Calculated properties

Co2Ge2STe3 (R3m), on the lattice of Sn2Ge2STe3 | DFT (r2SCAN) (remark: without LO-TO splitting) | top optical phonon: 196 cm⁻¹
ordered In0.25Al0.75P0.75As0.25 (Pmm2) | DFT (r2SCAN) (remark: without LO-TO splitting) | top optical phonon: 449 cm⁻¹
RbAgO2 (Pmmm), constrained to the KAgO2 lattice | vdW-DF-C09 (remark: without LO-TO splitting) | top optical phonon: 588 cm⁻¹
VW3Se7Te (P3m1) | rVV10 (remark: without LO-TO splitting) | top optical phonon: 326 cm⁻¹
GeSi3 (Pmmn) | GFN1-xTB (tight binding) (remark: without LO-TO splitting) | top optical phonon: 435 cm⁻¹ [expt.: Si0.75Ge0.25 (diamond-type random alloy, Fd-3m): highest zone-centre phonon = 502 cm⁻¹ (film, 300 K, Raman scattering)]
Pb2MgCrO6 (I4/m) | hybrid DFT (HSE06) (remark: without LO-TO splitting) | top optical phonon: 767 cm⁻¹
Ga4SnSb2Se (I-42m) | PET-OMAD-S (machine-learned potential) (remark: without LO-TO splitting) | top optical phonon: 223 cm⁻¹
Ga5AlP2As4 (R3), uniaxially strained by +3.6% along [1-100], zero transverse strain | DFT (r2SCAN) (remark: without LO-TO splitting) | top optical phonon: 397 cm⁻¹
ZrSi2C3 (Imm2), constrained to the TiSi2C3 lattice | DFT (PBEsol) (remark: without LO-TO splitting) | top optical phonon: 867 cm⁻¹
KNbSe3 (Amm2) | DFT (PBEsol) (remark: without LO-TO splitting) | top optical phonon: 287 cm⁻¹
AlPSe4 (I-4) | DFT (PBEsol) (remark: without LO-TO splitting) | top optical phonon: 421 cm⁻¹
Rb2Zn2OSe2 (C2/m), +2% uniaxial strain parallel to [100] | DFT (PBEsol) (remark: without LO-TO splitting) | top optical phonon: 611 cm⁻¹